First-principles data

Calculations on Dy3Cu4Ge4 (Immm) with GGA-PBE yield a volume per atom of 17.8 Å3/atom. When it is measured, the volume is 17.48 Å³/atom (diffraction).

With GGA-PBE, we obtain for VBaO2N (Cmc21, orthorhombic) a volume per atom of 17.3 Å3/atom.

With r²SCAN+rVV10, we obtain for RbF (rubidium fluoride) (I41md, tetragonal) a volume per atom of 21.3 Å3/atom. In the lab, RbF (Fm-3m) shows a volume of 22.43 Å³/atom (diffraction).

With r²SCAN, we obtain for Zr5ZnIn3 (P63/mcm) a volume per atom of 21.6 Å3/atom.

Calculations on manganese vanadium oxide (MnVO3) (Cc, monoclinic) with r²SCAN+rVV10 yield a volume per atom of 10.0 Å3/atom.

Calculations on EuLuAgTe3 (Cmcm) with r²SCAN+rVV10 yield a volume per atom of 29.1 Å3/atom.

Calculations on Rb2Hg3Se4 (Ibam) with GGA-PBE yield a volume per atom of 32.8 Å3/atom.

Calculations on Cs5S2Cl (Pna21) with r²SCAN+rVV10 yield a volume per atom of 39.6 Å3/atom.